First-principles data

When the (010) face of Ge1 Pd2 Si1 (space group Pmc2₁) (6.3 Å thin film) is calculated with PBE, the work function is 4.31 eV.
When a neutral Hf vacancy in BaPbHf2O6 (space group Pmm2) (30-atom cell, from the pure elements) is calculated with PBE, the formation energy is 14.68 eV.
When a neutral Se vacancy (site 2 of 6) in HfZr3S2Se6 (space group Pm) (24-atom cell, from the pure elements) is calculated with SevenNet-0+D3(BJ) (machine-learned potential), the formation energy is 2.74 eV.
We ran PBE on the (101̄0) face of Pb3 S1 Te2 (space group P3̄m1) (11.7 Å thin film) and found that its calculated smallest direct gap is 0.495 eV.
When a neutral P-on-Al antisite in Al4Sb3P (space group P-42m) (under -1% of biaxial strain in the (001) plane, 32-atom cell, from the pure elements) is calculated with PBEsol, the formation energy is 1.72 eV.
When Ta-site W (W_{Ta}) in N5 Nb4 Ta1 (space group P6̄m2) (1-in-4 replacement) is calculated with r2SCAN, the lattice constant a is 2.945 Å, the lattice constant c is 14.38 Å, the mean distance from the doped site to its 6 nearest neighbours is 2.195 Å and the change in volume per atom is -0.347 %.
We ran PBEsol on As substituting for Te (site 2 of 2) in Ga2OSTe (space group Imm2) (1 in 6) and found that its net spin moment of the cell is 1 μB and its largest spin moment on one atom is 0.343 μB.
When Al-site Sc (Sc_{Al}) (site 1 of 3) in Al3 Ga1 N4 (space group Pmc2₁) (1-in-12 replacement) is calculated with PBE, the substitution energy is 0.10 eV.
When the (010) face of Al1 As6 In5 (space group Cm) (12.7 Å thin film) is calculated with RPBE, the ionization potential is 4.77 eV.
We ran LDA on a 2D sheet of alpha-GeSe (1L) and found that its ionization potential is 4.69 eV. In the lab, GeSe (orthorhombic (GeS-type, Pnma)) shows an ionisation energy of 5.47 eV (photoemission).
We ran RPBE on the (010) face of Nb1 O5 V1 (space group Cm) (7.5 Å thin film) and found that its electron affinity is 4.81 eV.
We ran r2SCAN on the (112̄0) face of As2 Ga2 In1 Sb1 (space group P3m1) (6.4 Å thin film) and found that its mean distance to the nearest neighbour is 2.528 Å, its distance between the film's outermost nuclei is 5.279 Å and its shortest distance between two atoms is 2.430 Å.